Simulation summary

formula  symmetry  case  functional  remark  calculated energy band gap [eV]  experiment
Pd3RhAs8  #148  -  DFT (r2SCAN)  -  0.00  -
HfTi5Zr2O2  I4/mmm  -  DFT (r2SCAN)  -  0.00  -
Sn4CdTe5 (100) surface  #79  d_slab = 9.8 Å  hybrid DFT (HSE06)  -  0.42  -
ZnO2 (zinc peroxide)  #205  (110) surface plane, d_slab = 3.4 Å  hybrid DFT (HSE06)  -  3.50  ZnO2 (Pa-3): band gap 4.6 eV (nanostructure, optical absorption)
NbTiSi4 (100) surface  #12  d_slab = 20.4 Å  hybrid DFT (HSE06)  -  0.00  -
Nb2Zr3N5 (110) surface  #12  d_slab = 12.0 Å  HSE12  -  0.00  -
vacancy-ordered double perovskite cesium hexabromostannate (111) surface  -  d_slab = 6.2 Å  r²SCAN+D3(BJ)  -  2.26  -
TiNbV  P4/nmm  (110) surface, 4.5 Å film  HSE12s  -  0.00  -
Co2Ge3O8 (100) surface  #12  d_slab = 14.3 Å  r²SCAN+rVV10  -  0.99  -
Cu2O (cuprous oxide)  #96  (101) surface plane, d_slab = 7.0 Å  BEEF-vdW  doubtful: the cells may differ in a second way, such as a distortion that only some of them made, so their differences needn't come from the stated change  0.48  bulk Cu2O (cuprite, Pn-3m): band gap 2.1 eV
Hg3SnSe4 (010) surface  #31  d_slab = 15.0 Å  HISS+SOC  -  1.56  -
GaMgNO (100) surface  #29  d_slab = 11.2 Å  hybrid DFT (HSE06)  -  2.86  -
Fe8Al2Si  C2/m  (001) surface, 5.3 Å film  PBEsol+DMFT  -  0.00  -
Nb5Al3  -  (101) film, about 11 Å thick, with Ta for the outermost Nb  hybrid DFT (HSE06)  -  0.00  -
CdSiSb2  -  (110) surface slab, ca. 9 Å thick, in the ordered crystal's own setting, outermost Sb sites occupied by P  hybrid DFT (HSE06)  -  0.97  -
CdTlSbBr6 (11-20) surface  #149  d_slab = 3.6 Å  HLE16  -  2.54  -
Ca5Ag4Zn  -  (101) film, about 7 Å thick ({510} on the underlying cubic axes), with Au for the outermost Ag  N12  -  0.00  -
GaLa6Sb2 (10-10) surface  #189  d_slab = 22.1 Å  HISS  -  0.00  -
In3Rh2La3  #12  -  HSEsol  -  0.00  -
TaBa2As3 (100) surface  #63  d_slab = 12.8 Å  HISS  -  0.00  -
ZrHfS2Te2  #10  two-dimensional (2D) nanosheet, 1L  HSE06+D3(BJ)  doubtful: the run may have ended in a false, metastable or unconverged electronic or spin state  0.00  -
ordered InCl0.6I0.4 (100) surface  #12  d_slab = 6.3 Å  DFT-PBEsol  -  1.69  -
HfIn2  I41/amd  (001) surface, 20.1 Å film  hybrid DFT (HSE06)  -  0.00  -
SrLaCa2Au4Ga4  C2/m  -  BLYP  -  0.00  -